compound  symmetry  observed  method  result
Li6Si2O7  P-421m, no. 113  -  r²SCAN+rVV10  formation enthalpy -2.6 eV atom⁻¹
Li4Pd2PbSi  P-4m2, no. 115  -  DFT-r2SCAN  magnetic moment per atom 0.0 μB/atom
PbPdO2  Imma  -  DFT-PBE  computed band gap 0.0 eV
SrPt2AuGa2  Cmmm, no. 65  -  DFT-r2SCAN  volumetric mass density 11.75 g/cm^3; E_compound − E_competing phases 51 meV atom⁻¹; total DOS at the Fermi energy 0.38 per eV per atom
LiTa2S4  P-3m1, no. 164  -  DFT-r2SCAN  V/N 18 Å^3/atom
TiRhIr  Pnma, no. 62  -  DFT-r2SCAN  computed band gap 0.0 eV
karelianite (V2O3)  -  V2O3 (monoclinic, antiferromagnetic insulator, C2/c): band gap 0.75 eV (single crystal, optical conductivity)  DFT-HSE06  computed direct band gap 1.82 eV
CaTiO3  R3c  CaTiO3 (Pnma): formation enthalpy -1660.6 kJ/mol (298 K)  r²SCAN+U  formation enthalpy -3.4 eV atom⁻¹